Calculated properties

CrCoCuGa [P4mm], at 12 GPa by DFT-r2SCAN -> net spin moment 0.00 μB/atom
Ba3CoVO7 [Aea2] by PBE+U -> net spin moment 0.00 μB/atom
Bi2SSeTe, sheet, +1.5% biaxial strain in its plane by DFT-PBEsol (remark: doubtful) -> valence band maximum below the vacuum level 5.98 eV
YNi2Ge2 [I4/mmm] by vdW-DF-cx -> volume per atom 15.8 A^3/atom
YV2O6 [C2] by PBE+U -> unit cell dimension a 10.64 Å, b-axis lattice constant 8.543 Å, length of lattice vector c 5.112 Å, β (conventional cell) 114.6 deg
TiWCr2C2 [P4mm], +1.5% uniaxial strain along [110], other dimensions held by LAK -> N(E) within ~0.2 eV of E_F 0.560 states/eV per atom
B20 AuBe by DFT-PBEsol -> calculated bandgap energy 0.00 eV; vs measured: band gap 0 eV (a metal, no gap)
HfSnS2Se2 [P3m1] by r2SCAN+D3(BJ) -> unit cell dimension a 3.715 Å, length of lattice vector c 12.15 Å, calculated density 5.936 g/cm^3, average nearest-neighbor distance ⟨d_NN⟩ 2.603 Å